Calculated properties

Formula & Space group & System & Theory & Computed smallest direct gap [eV] & observed \\
\hline
PbSnO3 & Amm2 & - & HSE06@PBE & 3.511 & PbSnO3 (Fd-3m): band gap = 2.8 eV (powder, UV-vis diffuse reflectance) \\
Li2TaNbO6 & R-3 & +1.6% uniaxial strain along [0001] & HSE06@PBE & 5.031 & - \\
hexagonal Y2O3 & P-3m1 & - & PBE0@PBE & 7.077 & Y2O3 (Ia-3): band gap = 5.6 eV (approximate) \\
ordered ZnS0.5Se0.5 & P3m1 & - & DFT-LDA & 1.379 & - \\
LaYAl2O6 & R32 & - & WC & 4.628 & - \\
Mg2HgSeTe2 & I-4m2 & (001) in-plane biaxial strain of +3.6% & GGA-PBEsol & 0.673 & - \\
In2AlAs2Sb & Imm2 & +1.5% shear, axes [010] and [001] & mBJ & 0.544 & - \\
PbI2 & - & sheet & PBE0@PBE & 4.293 & - \\
ClF3 & Cmc21 & - & PBE0 & 5.580 & - \\
calcite-type NaNO3 & - & P = 6 GPa & GGA-PBEsol & 3.361 & - \\
h-BN & - & (0001) in-plane biaxial strain of -1.5% & GW (G₀W₀@PBE) & 5.131 & BN (hexagonal (layered), P63/mmc): smallest direct gap = 6.42 eV (film, 300 K, photocurrent excitation spectroscopy) \\
Ga5AlP6 & P3m1 & (0001) in-plane biaxial strain of +0.5% & HSE06@PBE & 2.049 & - \\
NaLiSe & F-43m & (001) in-plane biaxial strain of -1.5% & GW (G₀W₀@PBE) & 4.143 & - \\
ordered InSe0.25S0.75 & Pm & +1.2% shear, axes [001] and [010] & HSE03 & 1.990 & - \\
PbSe & - & two-dimensional (2D) nanosheet, strained +1.2% along both in-plane axes & r²SCAN & 1.747 & - \\
polar orthorhombic ZrO2 & - & ε_biax = +2% in the (100) plane, all other strains zero & GGA-PBEsol & 3.909 & unstrained ZrO2 (monoclinic, P21/c): smallest direct gap = 5.3 eV (electron energy loss spectroscopy) \\